Simulation summary

[PET-OMAD-S (machine-learned potential)] orthorhombic AlGaTe₃ in Pmm2: ΔHf = -0.3 eV per atom
[r²SCAN] rhombohedral Na₂LiCu₃Ge₆ in R32: calculated bandgap = 0.0 eV
[rVV10] triclinic C₁₄H₁₈Br₂N₂Pd in P1̄, under an applied pressure of 6 GPa: mean atomic volume = 8 Å³/atom; vs experiment: C14H18Br2N2Pd (P-1) at ambient pressure: volume = 10.39 Å³/atom (100 K, diffraction)
[LDA] monoclinic Re₄S₂Te₃Se₃ in Pm: mean atomic volume = 20 Å³/atom
[evGW0@PBEsol] tetragonal HgF in I4/mmm, under an applied pressure of 1 GPa: calculated bandgap = 3.1 eV
[r²SCAN] trigonal NaAgBaMnV₂O₈ in P3m1: magnetization M = 0.4 μB/atom
[rigid-ion Morse (force field)] SnO2 in Fd-3m, -3.6% uniaxial strain along [110], other dimensions held: E_strained − E_unstrained = 12.11 meV per atom, stress along the uniaxial loading direction (positive for tension) = -7.348 GPa
[r²SCAN] hexagonal UGa₂ in P6/mmm (remark: doubtful: the cell's symmetry or starting geometry may have kept it from a lower structure): D(E) averaged from about 0.2 eV below to about 0.2 eV above EF = 0.806 states/eV per atom, average vF = 4.087 10⁵ m/s, spin polarisation near the Fermi level = 29.54 %, largest single-site spin moment (m_max) = 2.688 μ_B; vs experiment: ordered moment = 3 μB (for U, neutron diffraction)
[r²SCAN+D3(BJ)] C14H16N2O6 in P-1, at 4 GPa: mean atomic volume = 7 Å³/atom; vs experiment: C14H16N2O6 (P-1) at ambient pressure: volume = 9.51 Å³/atom (298 K, diffraction)
[HSE06] hexagonal ZnSe in P6₃/mmc: mean atomic volume = 19 Å³/atom; vs experiment: ZnSe (F-43m): volume = 22.55 Å³/atom (diffraction)
[r²SCAN] monoclinic La₇YO₁₂ in Pm, under an applied pressure of 12 GPa: mean atomic volume = 14 Å³/atom
[rSCAN] Ta3Mo4 in R3m (remark: doubtful: it includes the strain energy of another functional's geometry): relative total energy (I4/mmm phase taken as zero) = 58.80 meV per atom
[B3LYP] trigonal RbMgCrCl₆ in P312, antiferromagnetic order between adjacent (0001) planes: magnetization M = 0.0 μB/atom
[HSE06] tetragonal CdAl₂O₄ in P4̄2m, fixed CdGa₂O₄ cell: calculated smallest valence-to-conduction band gap at the same k-point = 3.755 eV, G_Hill = 47.15 GPa, Hill-averaged Young's modulus = 119.7 GPa, C11 = 126.2 GPa, C12 = 79.15 GPa, C13 = 54.98 GPa
[HSE06] tetragonal HfZrTi₆Mn₄ in I4/mmm, under an applied pressure of 5 GPa: mean atomic volume = 15 Å³/atom
[mBEEF] ScBiRu2O6 in C2/m: D(E) averaged from about 0.2 eV below to about 0.2 eV above EF = 0.548 states/eV per atom
[HSE06] CuAuSn in I4/mmm, +2% biaxial strain in the (001) plane: mean atomic volume = 19 Å³/atom
[r²SCAN] tetragonal Mn₅Fe₂Ni₇ in P4/mmm, +3.6% biaxial strain in (001), no Poisson relaxation: D(E) averaged from about 0.4 eV below to about 0.4 eV above EF = 0.590 states/eV per atom, spin polarisation near the Fermi level = -49.88 %, largest single-site spin moment (m_max) = 3.977 μ_B, E_strained − E_unstrained = 31.76 meV per atom, average in-plane stress (σxx + σyy)/2 (tensile > 0) = 11.21 GPa
[PBEsol+DMFT] rhombohedral CrTi₅MoN₇ in R3m: largest persistent d-electron local moment in the paramagnet = 2.039 μ_B, instantaneous d-shell moment (maximum over sites) = 2.540 μ_B
[GGA-PBEsol] tetragonal VZn in P4/nmm: mean atomic volume = 13 Å³/atom
[PET-OMat-S (machine-learned potential)] tetragonal Sn₆Si₃C in I4̄m2: G_Hill = 20.99 GPa, Hill-averaged Young's modulus = 55.79 GPa, C11 = 73.80 GPa, C12 = 45.94 GPa, C13 = 43.92 GPa, C33 = 73.61 GPa
[rVV10] monoclinic C₈H₁₀N₂O₃ in Cc, under an applied pressure of 8 GPa (remark: doubtful: the cell isn't fully relaxed): minimum optical phonon frequency ω_min at the Γ point (imaginary modes negative) = 82.30 1/cm
[LDA] orthorhombic Cr₅Fe₃ in Cmmm (remark: doubtful): ΔHf = 0.0 eV per atom
[EAM (force field)] rhombohedral Fe₇Co in R3̄m: C44 = 67.30 GPa, ν_VRH = 0.305, longitudinal sound velocity vl (polycrystalline) = 5.906 km s⁻¹, transverse wave speed cT in a polycrystalline solid = 3.125 km s⁻¹, θD from elastic constants = 458.7 K